r²SCAN run on orthorhombic KCuHfS3 (Cmcm, no. 63) finished: lattice constant a = 3.724 Å, lattice constant b = 14.11 Å, lattice constant c = 9.751 Å; vs expt.: a = 3.7, c = 9.86 Å (X-ray photographs at room temperature, on the paper's own axes)